At the PBE0@PBE level, the (010) surface of Ge2STe [Cm] (8.0 Å film) shows a calculated band gap of 1.79 eV.
According to DFT (r2SCAN), the (010) surface of TaW [P2/m] (15.9 Å film) has a calculated band gap of 0.00 eV.
At the hybrid DFT (HSE06) level, ordered W0.25Mo0.75O3 [Amm2, no. 38] shows a calculated band gap of 1.14 eV.
At the HSE06@PBE level, the (100) surface of HInO2 [Pmn21] (9.9 Å film) shows a calculated band gap of 3.36 eV. When HInO2 (Pmn21) is measured, the optical gap is 3.7 eV (at an unstated temperature, by diffuse reflectance, on a powder).
According to DFT (PBE), CdI2-type NiTe2 has a calculated band gap of 0.00 eV. As measured, NiTe2 (P-3m1) has a band gap of 0 eV (a metal, no gap).
According to HSE06@PBE, the (010) surface of InCsSe3 [P2_1/c, no. 14] (11.8-Å-thick slab) has a calculated band gap of 2.56 eV.
According to vdW-DF-cx, Mo3SeS5 [Cm, no. 8] has a calculated band gap of 0.70 eV.
At the vdW-DF2 level, the (010) surface of SnGeO4 [Cmmm] (6.6 Å film) shows a calculated band gap of 1.07 eV.
At the PBE0 level, ordered MgSi0.5Ge0.5O3 [R3, no. 146] shows a calculated band gap of 6.98 eV.
According to PBE+rVV10L, the (10-10) surface of cinnabar HgTe (15.1-Å-thick slab) has a calculated band gap of 0.82 eV. Measurements on bulk HgTe (phase not stated) find a band gap of 0.0 eV (zero-gap material).
According to DFT (PBE), the (10-10) surface of cadmoselite (CdSe) (7.4-Å-thick slab) has a calculated band gap of 1.36 eV. As measured, bulk CdSe (α, P63mc) has a band gap of 1.74 eV (298 K).
At the HSEsol level, the (11-20) surface of InVC2 [R3m] (10.2 Å film) shows a calculated band gap of 0.98 eV.
At the r2SCAN+rVV10 level, NbSb5O6 [I4/mmm, no. 139] shows a calculated band gap of 0.00 eV.
According to HSE06@PBE, ordered AlSb0.4P0.2As0.4 [Cm, no. 8] has a calculated band gap of 1.59 eV.
At the DFT (r2SCAN) level, the (010) surface of cotunnite-type CaH2 [Pnma, no. 62] (5.3-Å-thick slab) shows a calculated band gap of 3.89 eV.
At the RPBE level, a two-dimensional crystal of ordered PtTe0.75S0.25Se shows a calculated band gap of 1.20 eV.